DFT results

Crystal  Symmetry  Case  Theory  Result  measured
BeNiS2  P-4m2  -  r²SCAN+rVV10  volume per atom 14.9 Å3/atom  -
NbNiP2  Pnma  -  r2SCAN  net magnetization 0.00 μ_B/atom  -
Hf4TaNb3O18  P1  NSP calculation  r²SCAN+rVV10  theoretical density 9.18 g/cm3; E_coh 7.49 eV atom⁻¹  -
Fe2AlTe4  Fd-3m  -  r2SCAN  net magnetization 1.00 μ_B/atom  -
Ta2NbI7  I4/mmm  -  r²SCAN+rVV10  theoretical density 6.38 g/cm3; energy above the lowest-energy combination of other phases 39 meV/atom; E_coh 3.90 eV atom⁻¹  -
LaThPSe3  P21/m  -  HSE06  calculated band-gap energy 0.26 eV  -
AuGaCl4  P-1  -  rev-vdW-DF2  theoretical density 4.05 g/cm3  -
Ba2NiO3  Cmcm  -  r²SCAN+U  ΔHf -2.26 eV atom⁻¹  -
Na3VCl6  P-31c  -  PBE  ΔHf -1.62 eV atom⁻¹  -
HfZrNi  Pnma  -  r2SCAN  volume per atom 18.7 Å3/atom  -
manganese(II) carbodiimide (MnCN2)  P6_3/mmc  -  r2SCAN  ΔHf -0.31 eV atom⁻¹  -
Cr3GeN  P-42_1m  -  PBE  bulk modulus 180 GPa  -
BaRh6Bi4  P-6m2  -  r2SCAN  net magnetization 0.00 μ_B/atom  -
low-temperature trilithium arsenate  -  -  PBE  theoretical density 3.07 g/cm3; energy above the lowest-energy combination of other phases -134 meV/atom; E_coh 4.47 eV atom⁻¹  density 3.07 g/cm³ (orthorhombic, 288 K)
BaNiC2  I-4m2  -  HSE06  calculated band-gap energy 1.09 eV  -
scheelite-type lead(II) molybdate  -  -  HSE06+D3  volume per atom 14.6 Å3/atom  volume 14.90 Å³/atom (diffraction)
aluminum orthophosphate (AlPO4)  Imm2  -  PBE  calculated direct band gap 5.38 eV  -
NiCoF5  C2  -  r²SCAN+U  calculated band-gap energy 1.54 eV  -
LuPtSn  P-62m  -  PBE  theoretical density 12.72 g/cm3; energy above the lowest-energy combination of other phases -158 meV/atom; E_coh 5.32 eV atom⁻¹; D(EF) 0.34 per eV per atom  -
Ra2BiCoO6  I4/mmm  -  r²SCAN+U  volume per atom 14.8 Å3/atom  -
epsilon-bismuth trioxide  -  -  r²SCAN+rVV10  theoretical density 8.94 g/cm3; energy above the lowest-energy combination of other phases 14 meV/atom; E_coh 4.06 eV atom⁻¹  Bi2O3 (bismite, P21/c): density 9 g/cm³; Bi2O3 (monoclinic, P21/c): cohesive energy 3.573 eV per atom (0 K)
BaCuSb2  P4/nmm  -  r2SCAN  calculated band-gap energy 0.00 eV  -
aluminium orthoborate (AlBO3)  C2/c  -  G0W0 from r²SCAN  calculated Eg,dir − Eg (G0W0, no excitonic effects) 0.26 eV  -
Li2Ba2O3  I2_13  -  HSE06  volume per atom 18.3 Å3/atom  -